PET-OMat-S (machine-learned potential) run on silicon finished: cell volume per atom = 20 Å³ per atom [lab value: volume 20.02 Å³/atom (diffraction)]
rev-vdW-DF2 run on alpha-molybdenum(VI) oxide finished: cell volume per atom = 13 Å³ per atom [lab value: volume 12.68 Å³/atom (diffraction)]
GGA-PBE run on NiFe, (101) film, about 10 Å thick ({111} on the underlying cubic axes), with Ru for the outermost Fe finished: average DOS within approximately ±0.2 eV of the Fermi level = 1.044 states/eV per atom, spin polarization near E_F = -17.90 %, largest atomic spin magnetic moment = 2.749 Bohr magnetons
GGA-PBEsol run on Ti2NbMoSi8 (C222) (remark: doubtful: it includes the strain energy of another functional's geometry) finished: formation energy referenced to the F222 phases of TiMoSi4 and TiNbSi4 = 2.897 meV per atom
optB86b-vdW run on L12 MnPt3 (Pm-3m), (111) surface, 11.2 Å film finished: work function Φ = 5.4 eV
GGA-PBEsol run on Zn5S4Se (Cm) finished: a-axis lattice constant = 12.70 angstrom, cell length b = 3.829 angstrom, unit cell dimension c = 9.383 angstrom
LDA run on Ag4SeTe (Pc) (remark: doubtful: the gap is so narrow that the bands may be crossed or inverted) finished: calculated minimum direct band gap = 0.392 eV
revPBE+D3(BJ) run on cadmium tetraphosphide (P2_1/c), (010) face, 5.1 Å thick (remark: doubtful: the cells may differ in a second way, such as a distortion that only some of them made, so their differences needn't come from the stated change) finished: EA = 4.8 eV
r²SCAN run on Nb2W2S5Se3 (P3m1), bismuth replacing selenium (BiSe) (site 2 of 3), site fraction 1/9 (remark: doubtful: it includes the strain energy of another functional's geometry) finished: substitutional energy = 1.8 eV
GGA-PBE run on CuPt-ordered InGaAs2 (R3m) finished: a-axis lattice constant = 4.223 angstrom, unit cell dimension c = 20.74 angstrom, density ρ = 5.200 g/cc, mean NN distance = 2.539 angstrom, minimum distance between any two atoms = 2.485 angstrom
GGA-PBEsol run on TiMoSi2 (Pmn2_1), (100) face, 3.9 Å thick finished: average DOS within approximately ±0.2 eV of the Fermi level = 0.892 states/eV per atom
GGA-PBE run on B2 ruthenium aluminide (Pm-3m), (110) face, 12.5 Å thick finished: average DOS within approximately ±0.2 eV of the Fermi level = 0.887 states/eV per atom
GGA-PBE run on rock-salt hafnium carbide, (001) face, 11.4 Å thick finished: work function Φ = 3.9 eV [lab value: HfC (Fm-3m): work function 4.63 eV]
r2SCAN+rVV10 run on HfTiSi3Ge (Cm), Mo substituting for Ti (site 1 of 2), 1 in 4 (remark: doubtful: it includes the strain energy of another functional's geometry) finished: substitutional energy = 1.7 eV
r²SCAN run on calcium chromate (I4_1/amd) finished: cell volume per atom = 14 Å³ per atom [lab value: volume 13.89 Å³/atom (diffraction)]
GGA-PBE run on TaWO4 (I41md), (110) surface, 4.9 Å film finished: work function Φ = 4.6 eV
GGA-PBEsol run on YSc2N3 (C2/m), carbon replacing nitrogen (CN) (site 2 of 2), site fraction 1/15 finished: a-axis lattice constant = 5.679 angstrom, cell length b = 9.794 angstrom, unit cell dimension c = 3.258 angstrom, doped-site bond distance d_avg, averaged over the 6 nearest neighbours = 2.334 angstrom, ΔV/V (per-atom volumes) = 0.720 %
GGA-PBEsol run on SiGe2N4 (I-42d), Ga substituting for Ge, 1 in 8 finished: substitutional energy = 0.7 eV
GGA-PBE run on TiGaSb (Fdd2), (100) surface, 4.0 Å film finished: surface energy = 1.0 J/m2
GGA-PBE run on ScCu2PS2 (I4/mmm), (100) surface, 7.3 Å film finished: work function Φ = 5.8 eV
vdW-DF-C09 run on epsilon-Ag3Sn finished: average DOS within approximately ±0.2 eV of the Fermi level = 0.252 states/eV per atom
PBE+D3 run on β-germanium nitride, (0001) face, 6.2 Å thick finished: EA = 5.2 eV
GGA-PBEsol run on Mg3Al2O6 (R3m), silver replacing magnesium (AgMg) (site 2 of 3), site fraction 1/12 finished: M_tot per cell = 1 Bohr magnetons, largest atomic spin magnetic moment = 0.331 Bohr magnetons
GGA-PBEsol run on SiGe (P3m1), neutral interstitial germanium (Ge_i), 32-atom host supercell (remark: doubtful) finished: M_tot per cell = 0.427 Bohr magnetons, largest atomic spin magnetic moment = 0.036 Bohr magnetons
LDA run on PtSeTe (P3m1), (11-20) face, 9.8 Å thick (remark: doubtful: it includes the strain energy of another functional's geometry) finished: surface energy = 1.1 J/m2
GGA-PBEsol run on ZrTiGe2Si2 (F222) (remark: doubtful: it includes the strain energy of another functional's geometry) finished: formation energy = -0.6 eV atom⁻¹
HSE06@PBE run on aluminum niobate (Pbcn), (010) face, 16.9 Å thick finished: VBM depth below vacuum = 8.0 eV
GGA-PBE run on hexagonal close-packed aluminum, (10-10) face, 14.8 Å thick finished: surface energy = 0.8 J/m2 [lab value: Al (Fm-3m): mean surface energy 0.98 J/m² (solid-vapor surface)]
GGA-PBEsol run on Hf2SiGeO8 (Immm) finished: m_e* = 0.41 m₀
PBE+D3 run on SnGe5 (P3m1), (11-20) face, H-capped slab of thickness 8.4 Å finished: EA = 3.8 eV
HSE run on LiH (Fm-3m) finished: calculated largest energy gap near the Fermi level = 4.013 eV, calculated HOMO-LUMO energy gap ΔE_HL = 4.013 eV
GGA-PBE run on Mn6TeSe5 (R32), neutral selenium vacancy (VSe) (site 2 of 2), 24-atom host supercell (remark: doubtful) finished: M_tot per cell = 0.191 Bohr magnetons, largest atomic spin magnetic moment = 3.871 Bohr magnetons